Within PET-MAD-S 1.6 (machine-learned potential), TlCu2Te2 [I4/mmm, no. 139] (+0.5% biaxial strain in the (001) plane) is found to have a mean atomic volume of 24.9 Å^3/atom.
Within SevenNet-0 (machine-learned potential), RuAlLa2O6 [R-3, no. 148] is found to have a mean atomic volume of 12.0 Å^3/atom.
Within GGA-PBEsol, Zn2Mn3Cr3C2 [P-4m2, no. 115] (remark: doubtful) is found to have a mean atomic volume of 11.1 Å^3/atom.
Experimentally, K3Bi (P63/mmc) has a volume of 45.17 Å³/atom (diffraction). Within revPBE, hexagonal potassium bismuthide [P63/mmc, no. 194] is found to have a mean atomic volume of 48.3 Å^3/atom.
Co2TiZrP2 [P-4m2, no. 115] was studied in PET-OMat-S+D3(BJ) (machine-learned potential), where its mean atomic volume equals 14.0 Å^3/atom.
AuPt [Pm-3m, no. 221] was studied in PET-OMAD-S (machine-learned potential), where its mean atomic volume equals 16.0 Å^3/atom.
Zn4YLiGe4 [P4mm, no. 99] was studied in GGA-PBEsol, where its mean atomic volume equals 18.2 Å^3/atom.
Within PBE+D3(BJ), VCoS2Se2 [P-6m2, no. 187] is found to have a mean atomic volume of 17.3 Å^3/atom.